Computed values

- rhombohedral Al1 In4 N1 Sb4 [#160]: r²SCAN volume 30.2 Å³ per atom
- rhombohedral Al3 Hf2 Rh1 [#166]: SCAN volume 16.4 Å³ per atom
- hexagonal Al3 Ir2 Lu1 [#191]: r²SCAN volume 16.7 Å³ per atom
- tetragonal Si1 Ta1 Ti1 [#139]: r²SCAN volume 16.5 Å³ per atom
- trigonal Cd1 Mg1 Te4 Zn2 [#156]: PET-OMat-S+D3(BJ) (machine-learned potential) volume 31.0 Å³ per atom
- hexagonal N2 P1 Sn1 Ti4 [#187]: r²SCAN volume 13.2 Å³ per atom
- alpha-HgS: LDA volume 22.0 Å³ per atom [experimental value: volume 23.55 Å³/atom (diffraction)]
- hexagonal Ni2 Te1 Y2 [#187], -1% biaxial strain in the (0001) plane: GGA-PBEsol volume 21.2 Å³ per atom
- monoclinic Au3 Rh1 Ta2 [#6]: GGA-PBEsol volume 16.3 Å³ per atom
- tetragonal Al4 Ga3 La2 Zn1 [#115]: vdW-DF-C09 volume 20.1 Å³ per atom
- rhombohedral Al1 B2 N5 Sc2 [#160]: GGA-PBEsol volume 8.2 Å³ per atom
- Li3PSSe3 [Cm]: MACE-MPA-0 (machine-learned potential) volume 23.0 Å³ per atom